Within HSE06+D3, MgO<sub>4</sub>Sn<sub>2</sub>Zn in Imm2 is found to have a computed lowest direct band-gap energy E<sub>dir</sub> of 2.684 eV.

Within r²SCAN, Pt<sub>3</sub>V in P6<sub>3</sub>/mmc (spins ferromagnetic) is found to have a V/N of 15 Å³/atom. Experimentally, Pt3V (Pm-3m) has a volume of 14.59 Å³/atom (diffraction).